DFT results

- Ti3Co4Zn in R-3m, (11-23)-oriented surface: r²SCAN workfunction 4.04 eV
- AlB2-type niobium diboride: r²SCAN modulus of rigidity 212 GPa, elastic modulus (E) 514 GPa [experimental value: Young's modulus 630 GPa]
- CoAl5 in I4/mcm: isotropic Eliashberg theory in r2SCAN superconducting critical temperature Tc from the isotropic Eliashberg equations 0.0 K
- MgZr3Tc2 in P4/mmm: r²SCAN modulus of rigidity 50 GPa, elastic modulus (E) 128 GPa
- LiVAs in P4/nmm: r²SCAN max. atomic moment 1.17 Bohr magnetons, μ0M 0.00 T, abs(P(EF)) 0.00 %, FM stabilisation energy against the most favourable competing order -71 meV per magnetic atom
- LaMoO3 in Pnma, temperature: 300, grain: 50: r2SCAN+U four-phonon scattering fraction for heat-carrying modes at 300 K from the Boltzmann transport equation with r2SCAN+U 7.9 %, mean free path at which the normalized cumulative κph reaches 0.5 at 300 K in r²SCAN+U BTE calculations 42.3 nm, ratio of polycrystalline (50 nm grains) to single-crystal lattice thermal conductivity at 300 K in r2SCAN+U 57.6 %
- TlFeMo2O8 in P-3, (0001)-oriented surface: r2SCAN+U (remark: may be polar) γ_surf 0.57 J m⁻²
- GaAl2Sb3 in Cc, gap: HSE06, wavelength: 1550, thickness: 500: r²SCAN calculated Kane energy parameter of the lowest vertical band-to-band transition 0.00 eV
- Bi8Se9 in R-3m: r2SCAN+rVV10 visible light transmittance of a film 10 nm thick 17 %, plasmonic figure of merit −ε′/ε″ at 633 nm 0.00, optical reflectivity at a wavelength of 633 nm 47 %, reflectance difference between polarizations at 633 nm 5 points
- AgCuZnSiTe4 in I-4, (103)-oriented surface: r2SCAN+rVV10 γ_surf 0.48 J m⁻²
- BaAu4Al4 in I4/m: r²SCAN average volume per atom 21.1 Å³/atom
- AuSb in Fm-3m: r²SCAN compression modulus 94 GPa
- MnN in F-43m: r²SCAN max. atomic moment 2.84 Bohr magnetons, μ0M 0.00 T, abs(P(EF)) 0.00 %, FM stabilisation energy against the most favourable competing order -151 meV per magnetic atom [experimental value: MnN (theta-MnN, tetragonally distorted NaCl type, I4/mmm): ordered moment 3.3 μB (for Mn, 300 K, neutron powder diffraction)]
- K2Ca2Si2O7 in P-31m: HSE06 κL along the highest-κL direction (BTE, HSE06, 300 K) 3.48 W/mK
- Ca3Zr2O7 in Cmc21: G0W0@r2SCAN (with r2SCAN's spin-orbit coupling added) calculated minimum direct band gap (G0W0+SOC) 6.45 eV, calculated energy difference between the lowest direct and fundamental quasiparticle gaps (G₀W₀ including spin–orbit coupling) 0.11 eV
- GdAg4Cd in F-43m: r²SCAN average volume per atom 20.1 Å³/atom
- Li4GaCr3O8 in P2/m: r2SCAN+U modulus of rigidity 87 GPa, elastic modulus (E) 217 GPa
- Ag2HgSiTe4 in I-4, (100) surface: r2SCAN+rVV10 γ_surf 0.42 J m⁻²
- Bi2W2O9 in Pbcn: r²SCAN compression modulus 68 GPa
- Ca2CuIn3 in Cm: r²SCAN minimum over directions of the phonon-limited resistivity ρ at 300 K (r2SCAN, with SOC correction if any) 22.25 micro-ohm cm
- Li7W5O16 in P1: r2SCAN+U+rVV10 E_f -2.19 eV per atom
- XA-type Co2FeAl: r²SCAN net magnetic moment μ 1.45 Bohr magnetons per atom [experimental value: Co2FeAl (Fm-3m): saturation moment per atom 1.175 μB (polycrystal, 10 K, M-H loop)]
- Ba5Co5O14 in P-3m1, (10-10)-oriented surface: r²SCAN γ_surf 0.84 J m⁻²
- AgMg2GaSe4 in I-42m: AMSET without the carriers' screening of phonons (r2SCAN's bands fitted to HSE06's, with spin-orbit coupling) fraction of electron scattering due to polar phonons in the pure crystal at 600 K 96 %, AMSET n-type PF_best/PF_worst at 600 K and the optimal doping for the best axis 1.1, maximum n-type power factor along the best axis at 600 K (AMSET) 4.0 μW/(cm K²), AMSET n-type conductivity at 600 K for n = 10¹⁹ cm⁻³ 116 S/cm, AMSET-calculated mobility at 600 K for an electron concentration of 10¹⁹ cm⁻³ 72 cm² V⁻¹ s⁻¹